Simulation summary

As measured, GeSe (Pnma) has a volume of 22.57 Å³/atom (diffraction).
Task: estimate the r2SCAN+D4 result for germanium monoselenide (GeSe) in R-3m.
Answer: volume 24.0 Å³ per atom

Task: estimate the r2SCAN meta-GGA result for Li2AuTaTe4 in P-42m.
Answer: volume 34.0 Å³ per atom

Task: estimate the r2SCAN meta-GGA result for the titanium niobium selenide TiNb2Se in P4/nmm.
Answer: volume 18.9 Å³ per atom

Q: What does r2SCAN meta-GGA give for intermetallic Pa3Tc2RhSn3 in C2/m?
A: The volume is 22.5 Å³ per atom.

Q: What does r2SCAN+D4 give for Li4Ag2Te3 in P-3m1?
A: The volume is 23.2 Å³ per atom.

Task: estimate the r2SCAN+U result for NiO9P2W in Pnma.
Answer: volume 13.2 Å³ per atom

Q: What does r2SCAN meta-GGA give for the yttrium osmium germanide YOsGe in Pnma?
A: The volume is 18.7 Å³ per atom.

Task: estimate the r2SCAN+rVV10 result for Ag2Br4Cl4Na4Pb in I4/mmm.
Answer: volume 25.2 Å³ per atom